beta-tungsten monoboride, +1.5% uniaxial strain parallel to [001] / DFT-r2SCAN / a: 3.153 Å / b-axis lattice constant: 8.420 Å / cell length c: 3.146 Å / mass density: 15.48 g/cm^3 / ⟨d<sub>NN</sub>⟩: 2.110 Å / min. B–1NN distance: 1.887 Å [measured: WB (Cmcm): a = 3.135, b = 8.454, c = 3.066 Å (on the paper's own axes); unstrained WB (β, Cmcm): density = 16 g/cm³]
ScInGa<sub>2</sub>O<sub>6</sub> (space group Cm, no. 8) / DFT (LDA) / electron effective mass m*: 0.25 m0
Ge<sub>2</sub>SSe (space group Pmn2<sub>1</sub>, no. 31), under 3 GPa / rVV10 / V/N: 22 Å^3/atom
Nb<sub>6</sub>Fe<sub>7</sub> μ phase, (0001) biaxial strain, ε = +1% / DFT-PBE / DOS within ~0.4 eV of E<sub>F</sub>: 1.197 states/eV per atom / spin polarisation near the Fermi level: -7.02 % / largest atomic spin magnetic moment: 1.564 μB / energy difference ΔE with respect to the unstrained lattice: 2.587 meV per atom / half-trace of the in-plane stress tensor (compression negative): 3.341 GPa
Hg<sub>4</sub>SeTe<sub>3</sub> (space group P-43m, no. 215), -3.6% uniaxial strain parallel to [111] / DFT-PBE / a: 6.529 Å / mass density: 7.552 g/cm^3 / ⟨d<sub>NN</sub>⟩: 2.776 Å / min. Se–1NN distance: 2.731 Å / avg. transverse strain ε<sub>T</sub>: 1.015 %
MnSe (space group P63/mmc), at 4 GPa / PET-OMat-S (machine-learned potential) (remark: not the ground state) / V/N: 17 Å^3/atom [measured: MnSe (P63mc) at ambient pressure: volume = 24.70 Å³/atom (diffraction)]
Al<sub>3</sub>PAs<sub>2</sub> (space group Cm, no. 8) / PET-OMat-S (machine-learned potential) / V/N: 23 Å^3/atom
orthorhombic NiGe (space group Pnma), -1% biaxial strain in the (010) plane / DFT-PBE / V/N: 14 Å^3/atom [measured: unstrained NiGe (Pnma): volume = 13.40 Å³/atom (diffraction)]